Calculated properties

In₅AlP₄As₂ [P3m1] by HSE06 -> calculated smallest direct gap 1.043 eV
cinnabar-type HgSe by PET-MAD-S 1.6+D3(BJ) (machine-learned potential) (remark: without LO-TO splitting) -> highest zone-center phonon 226 cm-1 [lab value: HgSe (F-43m): highest zone-centre phonon 133 cm⁻¹ (90 K, Raman scattering)]
SnSbTe₃ [R3̄] by rev-vdW-DF2 -> density 6.021 g/cm³, mean distance to the nearest neighbour 2.860 Å, lattice constant a 7.448 Å, lattice constant c 21.47 Å, mean distance from the Sb site to its 6 nearest neighbours 3.139 Å
Sr₂LuSbO₆ [C2/m] by mBJ -> electron effective mass 0.49 m_e
RuPdSb [F4̄3m] by PBEsol -> volume 18.2 Å³/atom
NaGaTe₂ [P4̄m2] by PBEsol -> median energy of the optical transitions 3.970 eV
Al₃GaBP₅ [Cm], +2% uniaxial strain along [001], other dimensions held by GFN1-xTB (tight binding) -> energy relative to the unstrained cell 2.957 meV/atom, uniaxial stress, positive in tension 2.403 GPa
HfTiGe [P4/nmm], +3% biaxial strain in the (110) plane by PBEsol -> volume 18.0 Å³/atom
LaPtIn₄Ga₂ [P4/mmm] by PBEsol -> volume 22.3 Å³/atom
PtAgSn₆ [R3̄] by PBEsol -> density of states within about 0.2 eV of the Fermi level 0.447 states/eV per atom
PdCuSn₆ [R3̄], on the lattice of PdAuSn6 by r2SCAN (remark: doubtful) -> density of states within about 0.2 eV of the Fermi level 0.414 states/eV per atom
CoPtNi4 [C2/m] by EAM (force field) -> lowest optical phonon at the zone centre (negative if imaginary) 119.5 cm⁻¹
B₂PAs [I4̄2d], +1.6% uniaxial strain along [001] by DD-RSH-CAM -> calculated smallest direct gap 2.135 eV
Mg₂NbO₃ [P3̄m1] by PET-OMat-S (machine-learned potential) -> shear modulus (Hill average) 130.5 GPa, Young's modulus (Hill average) 317.5 GPa, elastic constant C11 356.1 GPa, elastic constant C12 125.6 GPa, elastic constant C13 80.90 GPa, elastic constant C33 390.6 GPa
HfTe₂I₂ [P1̄] by r2SCAN+D3(BJ) -> formation energy -0.91 eV/atom
C₆H₄F₈N₂O₆ [P1̄], at 2 GPa by r2SCAN+D3(BJ) (remark: doubtful) -> electron effective mass 6.59 m_e
Bi₃SbV₄O₁₆ [P2], -0.8% biaxial strain in the (100) plane by HSE06 -> calculated band gap 3.01 eV
In₃GaN₂As₂ [Cm] by SevenNet-l3i5 (machine-learned potential) (remark: without LO-TO splitting) -> highest zone-center phonon 416 cm-1
VNiCoGa [F4̄3m] by r2SCAN -> density 8.261 g/cm³, mean distance to the nearest neighbour 2.496 Å, lattice constant a 5.765 Å, mean distance from the Ni site to its 8 nearest neighbours 2.496 Å
Y₂ScTiO₆ [R3̄] by PBEsol -> largest spin moment on one atom 0.677 μB
L12 PdCu₃ [Pm3̄m], -1% uniaxial strain along [111] by WC -> volume 12.3 Å³/atom [lab value: unstrained PdCu3 (Pm-3m): volume 12.56 Å³/atom (diffraction)]
Cr₃Pd₇ [C2/m], no spin by r2SCAN -> lattice constant a 13.89 Å, lattice constant b 3.732 Å, lattice constant c 5.467 Å, density 10.73 g/cm³, mean distance to the nearest neighbour 2.552 Å
MgZn₂S₂Se [I4mm] by PET-OMAD-S (machine-learned potential) -> volume 18.4 Å³/atom
LiAlZr₂O₆ [Pmm2] by r2SCAN -> electron effective mass 0.57 m_e
InAlPAs [Pmm2], at 3 GPa by GLLB-SC -> hole mass (harmonic mean over directions) 0.258 m_e
C₄F₄S₃ [P1̄] by r2SCAN+D3(BJ) -> formation energy -0.53 eV/atom
Sn₂Sb₂Te₃S₂ [Cm], -3% biaxial strain in the (100) plane by PET-MAD-S 1.6 (machine-learned potential) -> volume 30.4 Å³/atom
SrCd₅ [F4̄3m] by LDA -> volume 22.9 Å³/atom
HfZrTaSe₆ [Cm] by r2SCAN+D3(BJ) -> volume 24.1 Å³/atom
Hf₄AuZnC₂ [P6̄m2] by MACE-MPA-0 (machine-learned potential) -> lowest optical phonon at the zone centre (negative if imaginary) 37.30 cm⁻¹
MnFe₂CoNi [Fmm2] by HSE12s -> density of states within about 0.2 eV of the Fermi level 0.280 states/eV per atom, spin polarisation near the Fermi level -25.43 %, largest spin moment on one atom 3.744 μB
Ti₅Fe₄Au [P4/mmm] by PBEsol+DMFT -> largest lasting moment of a d shell in the paramagnet 0.162 μB, largest instantaneous moment of a d shell 1.691 μB, mass enhancement of the quasiparticles 1.249